{"compound": "MgSiO3", "space_group": "Cc, no. 9", "method": "r2SCAN meta-GGA", "volume [Å^3/atom]": 14, "observed": "MgSiO3 (Pbca): volume = 10.41 Å³/atom (diffraction)"}
{"compound": "Cr2Mn3SiC", "space_group": "Fd-3m, no. 227", "method": "r2SCAN meta-GGA", "theoretical density [g/cc]": 6.13, "crystal binding energy relative to isolated atoms [eV atom⁻¹]": 4.18, "electronic DOS g(E_F) [per eV per atom]": 0.679}
{"compound": "Hf4VC3P2", "space_group": "P-3m1, no. 164", "method": "r2SCAN meta-GGA", "calculated bandgap [eV]": 0.0}
{"compound": "ScTi4Mn2", "space_group": "I4/mmm, no. 139", "method": "DFT (PBEsol)", "rigidity modulus [GPa]": 49, "Young modulus [GPa]": 130}
{"compound": "LiSr3MoO6", "space_group": "C2/c, no. 15", "method": "r2SCAN meta-GGA", "volume [Å^3/atom]": 14}
{"compound": "ZrTa5C2", "space_group": "C2, no. 5", "method": "r2SCAN meta-GGA", "theoretical density [g/cc]": 13.49, "energy above the convex hull of competing phases [meV/atom]": 153, "crystal binding energy relative to isolated atoms [eV atom⁻¹]": 7.97, "electronic DOS g(E_F) [per eV per atom]": 0.45}
{"compound": "Mn3AgAsTe2", "space_group": "P4/nmm, no. 129", "method": "r2SCAN+rVV10", "magnetization M [μ_B/atom]": 0.0}
{"compound": "FeAlSb", "space_group": "P4/mbm, no. 127", "method": "r2SCAN+rVV10", "max. atomic moment [μB]": 2.34, "magnetisation μ_0M [T]": 0.49, "magnitude of the spin polarisation P at the Fermi energy [%]": 9, "magnetic energy difference ΔE = E_other − E_FM (lowest-energy other order) [meV per magnetic atom]": 20}
{"compound": "Ta2VN5", "space_group": "P21/m", "method": "r2SCAN meta-GGA", "magnetization M [μ_B/atom]": 0.0}
{"compound": "Lu6MnCo9Si2", "space_group": "P-3m1", "method": "r2SCAN meta-GGA", "magnetization M [μ_B/atom]": 0.5}
{"compound": "KBaZnFeO4", "space_group": "P-1, no. 2", "method": "r2SCAN meta-GGA", "rigidity modulus [GPa]": 22, "Young modulus [GPa]": 59}
{"compound": "LiLu(NO3)4 (112) surface", "space_group": "I-4, no. 82", "method": "r2SCAN meta-GGA", "γ_surf [J/m2]": 0.1}